DFT results

formula & space group & system & measured & functional & remark & result \\
\hline
LaZn & Pm-3m & - & volume = 26.37 Å³/atom (diffraction) & DFT (PBEsol) & - & volume 25.1 Å³ per atom \\
AlB2-type ZrB2 & P6/mmm & at 5 GPa & ZrB2 (P6/mmm) at ambient pressure: volume = 10.18 Å³/atom (diffraction) & RPBE & - & volume 10.2 Å³ per atom \\
cubic Li$_8$Te$_3$O & Pm-3m & - & - & DFT (r2SCAN) & - & volume 18.7 Å³ per atom \\
tetragonal InAl$_2$N$_2$As & I-4m2 & - & - & DFT (PBEsol) & without LO-TO splitting & highest Γ-point phonon frequency 559 cm-1 \\
antiperovskite Ni$_3$CdC & - & constrained to the Ni$_3$CdN lattice & - & DFT (PBEsol) & - & magnetization M 0.00 μ_B/atom \\
hexagonal BP (boron phosphide) & P6$_3$/mmc & - & BP (F-43m): formation enthalpy = -115.5 kJ/mol (298 K, fluorine combustion calorimetry) & DFT (r2SCAN) & - & formation energy per atom 0.87 eV per atom \\
Heusler ScPd$_2$In & - & - & - & DFT (PBEsol) & - & bulk modulus B 137 GPa \\
rhombohedral Y$_2$ScGaN$_4$ & R-3m & - & - & DFT (PBEsol) & - & low-frequency dielectric constant 56.5 \\
rhombohedral InAlO$_3$ & R3m & +2.4% (0001) biaxial strain & - & DFT (PBEsol) & - & cell parameter a 3.320 Å; cell length c 17.57 Å; density ρ 5.636 g/cc; average nearest-neighbor distance 1.941 Å; smallest first-neighbour distance of indium 2.173 Å; maximum distance from In to its first-shell neighbors 2.203 Å \\
rock-salt CaS & Fm-3m & at 4 GPa & CaS (Fm-3m) at ambient pressure: band gap = 4.43 eV (roughly, an indirect gap between Γ and X, at an unstated temperature) & GW (G0W0 from PBE) & - & computed bandgap 3.91 eV \\
tetragonal Al$_4$AsP$_3$ & P-4m2 & - & - & DFT (PBEsol) & - & computed minimum direct band gap 1.360 eV \\
rock-salt lanthanum phosphide & - & - & a = 6.02 Å (cubic), density = 5.157 g/cm³ (X-ray) & DFT (PBEsol) & - & cell parameter a 5.978 Å; density ρ 5.281 g/cc; average nearest-neighbor distance 2.989 Å; smallest first-neighbour distance of lanthanum 2.989 Å; maximum distance from La to its first-shell neighbors 2.989 Å \\
hexagonal IrAl$_3$ & P6$_3$/mmc & - & - & DFT (PBE) & doubtful: it includes the strain energy of another functional's geometry & formation energy per atom -0.66 eV per atom \\
B4 zinc oxide & - & under 4 GPa & ZnO (P63mc) at ambient pressure: volume = 11.90 Å³/atom (293 K, diffraction) & Tersoff (force field) & - & volume 11.5 Å³ per atom \\
cubic BN (boron nitride) & F-43m & under 16 GPa & BN (cubic, F-43m) at ambient pressure: thermal conductivity = 760 W/(m K) (300 K) & PET-MAD-S 1.6 (machine-learned potential) & - & directionally averaged lattice thermal conductivity κ$_L$ at 300 K 1042 W m⁻¹ K⁻¹; average lattice thermal conductivity of the isotopically pure crystal at 300 K 2008 W m⁻¹ K⁻¹ \\
tetragonal Ge$_3$Si & P-4m2 & under uniaxial strain of +3% in the [001] direction & - & DFT (PBEsol) & - & θ$_D$ from the mean sound velocity 394.4 K \\